Simulation summary

formula; space group; case; functional; remark; result; expt.
ordered SnS₁.₅Te₀.₅; Ima2; -; rSCAN; -; volume per atom 26.1 Å3/atom; -
As₂Cu₃Eu₂P₂; Ibam; -; PBE+U; -; net spin moment 1.54 μ_B/atom; -
Cd₄CuSb₃; P6̄m2; at 1 GPa; PBE; -; computed E_gap 0.00 eV; -
Al₂FeMnSn₂; P4̄m2; -1.2% biaxial strain in the (001) plane; PBEsol; -; "average DOS within approximately ±0.2 eV of the Fermi level 0.693 states/eV per atom; spin polarization near the Fermi level -48.88 %; maximum local spin moment 1.977 Bohr magnetons; E_strain 3.384 meV/atom; average of the two in-plane principal stresses (tension taken as positive) -2.852 GPa"; -
CaSrZr2O6; P4/mmm; -; SCAN; -; computed min. direct gap 4.213 eV; -
Ag₄CuInSn₂; Pm; -3% biaxial strain in the (010) plane; r²SCAN; -; "average DOS within approximately ±0.2 eV of the Fermi level 0.296 states/eV per atom; average of the two in-plane principal stresses (tension taken as positive) -2.429 GPa"; -
C₂PdRb₂; P3̄m1; -0.75% biaxial strain in the (0001) plane; PBE; without LO-TO splitting; highest Γ-point phonon frequency 1829 1/cm; unstrained C2PdRb2 (P-3m1): highest zone-centre phonon = 1842 cm⁻¹ (powder, Raman)
ordered PbS₀.₅Se₀.₅; R3̄m; -; LDA; -; "cell length a 4.208 Å; cell parameter along the c axis 20.60 Å; volumetric mass density 8.287 g/cm^3; mean nearest-neighbor separation 2.956 Å"; -